Computed values

SevenNet-l3i5 (machine-learned potential) gives VMo$_{3}$Se$_{7}$Te (P3m1, #156) (remark: doubtful: it includes the strain energy of another functional's geometry) a formation energy of -0.63 eV per atom.
OFR2 predicts that W$_{3}$GaC$_{2}$ (P6$_{3}$/mmc, #194) (at 16 GPa) has a density of states within about 0.4 eV of the Fermi level of 0.589 states/eV per atom.
r2SCAN predicts that Cu2SrCaMg2Si2N6 (C2) has a hole mass (harmonic mean over directions) of 6.152 m_e.
vdW-DF-C09 predicts that CaHgGe (P6$_{3}$/mmc, #194) has a density of states within about 0.2 eV of the Fermi level of 0.126 states/eV per atom.
HSE06 predicts that Ca$_{2}$TiO$_{4}$ (P4$_{1}$22, #91) (+0.5% uniaxial strain parallel to [001]) has a theoretical band gap of 4.94 eV.
vdW-DF3-opt1 predicts that Li2TeCl6 (P-31c) has a volume of 22.6 Å³ per atom.
PBEsol predicts that CuAl2-type FeGe$_{2}$ has a volume of 13.8 Å³ per atom.
HSE06 gives Fe$_{2}$ClI$_{5}$ (Amm2, #38) a theoretical band gap of 0.00 eV.
PBEsol predicts that tetragonal CrB has a density of states within about 0.2 eV of the Fermi level of 0.527 states/eV per atom.
r2SCAN predicts that Ca$_{2}$MgCo$_{2}$ (Immm, #71) (remark: doubtful: it relaxed to a cell whose proportions differ from the given one's by over 8%) has a net magnetic moment of 0.52 μB per atom.
r2SCAN gives CoPt$_{7}$ (Fm$\bar{3}$m, #225) (-1% isotropic strain within the (001) plane) a theoretical band gap of 0.00 eV.
LDA (VWN) predicts that Ta$_{2}$CSeTe (P3m1, #156) has a density of states within about 0.2 eV of the Fermi level of 0.189 states/eV per atom.
vdW-DF-C09 gives Ru$_{2}$RhCo$_{4}$Ni (P4/mmm, #123) a density of states within about 0.2 eV of the Fermi level of 1.568 states/eV per atom, a spin polarisation near the Fermi level of -9.70 % and a largest spin moment on one atom of 0.532 μB.
HSE06+D3 gives HgN3 (P21/c) (remark: doubtful: two programs disagree under rev-vdW-DF2) a lattice constant b of 12.53 Å, a shortest distance from Hg to its first shell of neighbours of 2.170 Å and a longest distance from Hg to its first shell of neighbours of 2.170 Å. Experimentally, it has b = 12.591 Å (diffraction, on the paper's own axes).
MACE-MPA-0 (machine-learned potential) predicts that CuIn$_{2}$Bi (R3m, #160) (at 1.5 GPa) has a volume of 24.6 Å³ per atom.
PET-OMAD-S (machine-learned potential) gives Ru2SiGe (Fm-3m) an energy relative to the P-3m1 order of 11.13 meV/atom.
r2SCAN gives Y$_{2}$GaAl$_{4}$Si (Amm2, #38) (+0.75% isotropic strain within the (001) plane) a longest distance from Al to its first shell of neighbours of 3.456 Å and a strain normal to the (001) plane of -0.816 %.
PBEsol gives AgInGa$_{5}$ (P4/mmm, #123) (-1.2% isotropic strain within the (110) plane) a density of states within about 0.2 eV of the Fermi level of 0.384 states/eV per atom, an energy relative to the unstrained cell of -0.616 meV/atom and a mean in-plane stress, positive in tension of -0.081 GPa.
PBEsol predicts that Zr$_{4}$ZnC$_{2}$Bi (P$\bar{6}$m2, #187) (+2% isotropic strain within the (10$\bar{1}$0) plane) has a density of states within about 0.2 eV of the Fermi level of 0.573 states/eV per atom, an energy relative to the unstrained cell of 7.692 meV/atom and a mean in-plane stress, positive in tension of 3.941 GPa.
rev-vdW-DF2 predicts that WMoSSe$_{3}$ (Pm, #6) (-0.8% uniaxial strain parallel to [010]) (remark: doubtful) has a mean electron effective mass of 0.63 electron masses.
MS-B86bl predicts that HfTaW2Ge2 (P4mm) has a formation energy of -0.21 eV per atom.
WC predicts that ScRh4In3 (Pmmm) has a density of states within about 0.2 eV of the Fermi level of 0.297 states/eV per atom.
PET-OMAD-S (machine-learned potential) predicts that Pt$_{5}$Ga$_{3}$ (Pbam, #55) has a volume of 14.7 Å³ per atom. Measurements on Pt5Ga3 (Cmmm) find a volume of 14.74 Å³/atom (diffraction).
SCAN predicts that KIrS$_{2}$ (P6$_{3}$/mmc, #194) has a volume of 19.7 Å³ per atom.